Simulation summary

Q: What does r2SCAN give for triclinic K4Pt5I6Cl12 (P-1)?
A: The average volume per atom is 32.0 Å³ per atom.

Q: What does r2SCAN+rVV10 give for monoclinic HgNiSe2 (P21/c)?
A: The average volume per atom is 20.7 Å³ per atom.

Q: What does r2SCAN give for Hf3SiO8 (I-42m)?
A: The average volume per atom is 10.6 Å³ per atom.

Q: What does r2SCAN give for orthorhombic Mg6As (Pmmn)?
A: The average volume per atom is 23.0 Å³ per atom.

Q: What does r2SCAN give for orthorhombic TiGaSn (Cmcm)?
A: The average volume per atom is 18.4 Å³ per atom.

Q: What does r2SCAN+rVV10 give for tetragonal Ba4P2S (I-42d)?
A: The average volume per atom is 32.4 Å³ per atom.

Q: What does r2SCAN+rVV10 give for BeGa2Te2 (P3m1)?
A: The average volume per atom is 25.2 Å³ per atom.

Q: What does r2SCAN+rVV10 give for orthorhombic CuSnP (Pnma)?
A: The average volume per atom is 20.2 Å³ per atom.

Task: estimate the r2SCAN result for Cs2Cm2O5 (Fmmm).
Answer: average volume per atom 24.4 Å³ per atom

Task: estimate the r2SCAN result for triclinic YFeInGaN4 (P1).
Answer: average volume per atom 13.2 Å³ per atom

Task: estimate the r2SCAN+U result for orthorhombic AlVO(BO3) (Pnma).
Answer: average volume per atom 9.2 Å³ per atom

Task: estimate the r2SCAN+rVV10 result for orthorhombic ScGaSb2 (Pmn21).
Answer: average volume per atom 26.8 Å³ per atom

Q: What does r2SCAN+U give for orthorhombic BaCuO2 (barium cuprate) (Pnma)?
A: The average volume per atom is 16.1 Å³ per atom.

Q: What does r2SCAN+U give for monoclinic Ni2P2O7 (dinickel diphosphate) (Cc)?
A: The average volume per atom is 10.7 Å³ per atom.
In the lab, Ni2P2O7 (P21/c) shows a volume of 10.71 Å³/atom (diffraction).

Q: What does r2SCAN+rVV10 give for rhombohedral Sr2SeI2 (R-3m)?
A: The average volume per atom is 38.5 Å³ per atom.

Task: estimate the r2SCAN result for NaMg4 (I4/m).
Answer: average volume per atom 24.4 Å³ per atom

Q: What does r2SCAN+rVV10 give for tetragonal SF2 (sulfur(II) fluoride) (P42/mnm)?
A: The average volume per atom is 20.4 Å³ per atom.

Q: What does r2SCAN give for orthorhombic GeN (Cmc21)?
A: The average volume per atom is 14.8 Å³ per atom.

Q: What does r2SCAN+U give for orthorhombic LaFe2SbO6 (Cmc21)?
A: The average volume per atom is 12.3 Å³ per atom.

Task: estimate the r2SCAN result for orthorhombic Nb2Rh2B3 (Pmm2).
Answer: average volume per atom 11.6 Å³ per atom

Q: What does r2SCAN give for tetragonal HfZnSi2 (P4/nmm)?
A: The average volume per atom is 15.7 Å³ per atom.

Task: estimate the r2SCAN result for CuHfWS4 (Imm2).
Answer: average volume per atom 18.5 Å³ per atom

Q: What does r2SCAN give for monoclinic SrZr2VN5 (P21/c)?
A: The average volume per atom is 14.1 Å³ per atom.

Task: estimate the r2SCAN result for Ag2ZnRuO4 (C2/m).
Answer: average volume per atom 11.8 Å³ per atom

Task: estimate the r2SCAN result for orthorhombic Zn4HfN4 (Cmcm).
Answer: average volume per atom 12.3 Å³ per atom

Q: What does optB86b-vdW give for trigonal BiCl (bismuth(I) chloride) (P-3m1)?
A: The average volume per atom is 40.2 Å³ per atom.

Q: What does r2SCAN give for BaSrZrO4 (Cm)?
A: The average volume per atom is 16.1 Å³ per atom.

Q: What does r2SCAN+rVV10 give for monoclinic RuWO6 (P2)?
A: The average volume per atom is 12.0 Å³ per atom.

Q: What does r2SCAN+rVV10 give for monoclinic LaW2As5 (P21)?
A: The average volume per atom is 21.2 Å³ per atom.

Task: estimate the r2SCAN+rVV10 result for orthorhombic FeGeS2 (Pmn21).
Answer: average volume per atom 20.4 Å³ per atom

Q: What does r2SCAN+U give for orthorhombic CaCrMoO4 (Pmmn)?
A: The average volume per atom is 12.6 Å³ per atom.

Q: What does r2SCAN+U give for CsFeMoO5 (Pnma)?
A: The average volume per atom is 21.2 Å³ per atom.